At the DFT-PBE level, cubic SrHfO3 in Pm-3m shows a volume per atom of 14 Å³ per atom. At the DFT-r2SCAN level, SrMgSi in No. 129 shows a volume per atom of 26 Å³ per atom. According to PET-OMat-S (machine-learned potential), InGaAlN3 in No. 8 ((010) in-plane biaxial strain of +2.4%) has a volume per atom of 13 Å³ per atom. At the EAM (force field) level, TaCo in P-6m2 shows a volume per atom of 14 Å³ per atom. According to DFT-PBEsol, orthorhombic tridymite (SiO2) in No. 20 has a volume per atom of 15 Å³ per atom. When it is measured, the volume is 15.08 Å³/atom (diffraction). At the GFN1-xTB (tight binding) level, SnGe9Si6 in P3m1 (-0.5% uniaxial strain along [0001]) shows a volume per atom of 24 Å³ per atom. At the DFT-PBEsol level, LiAg2 in P-3m1 shows a volume per atom of 16 Å³ per atom. At the PET-OMat-S (machine-learned potential) level, Ti3Si3N8 in Pm shows a volume per atom of 12 Å³ per atom. At the DFT-r2SCAN level, Na2WO4 in Fd-3m (-1.5% uniaxial strain along [111]) shows a volume per atom of 13 Å³ per atom. When unstrained Na2WO4 (Fd-3m) is measured, the volume is 13.59 Å³/atom (298 K, diffraction). At the DFT-PBE level, TiAgAl2 in No. 156 shows a volume per atom of 17 Å³ per atom. According to SevenNet-l3i5 (machine-learned potential), SiC3O8 in P3m1 (remark: doubtful: it relaxed to a cell whose proportions differ from the given one's by over 8%) has a volume per atom of 17 Å³ per atom. According to PET-OMat-S+D3(BJ) (machine-learned potential), YAlSe3 in No. 74 has a volume per atom of 23 Å³ per atom. At the MACE-MPA-0 (machine-learned potential) level, spinel MgRh2O4 shows a volume per atom of 12 Å³ per atom. Experimentally, it has a volume of 11.08 Å³/atom (diffraction). At the DFT-PBEsol level, Ga3AsSb2 in No. 44 ((001) in-plane biaxial strain of +1.6%) shows a volume per atom of 27 Å³ per atom. According to DFT-PBE, Au3Bi3In2Sn in No. 156 ((0001) in-plane biaxial strain of +2%) has a volume per atom of 28 Å³ per atom. At the MACE-MPA-0 (machine-learned potential) level, CoTiF6 in No. 225 (remark: not the ground state) shows a volume per atom of 15 Å³ per atom.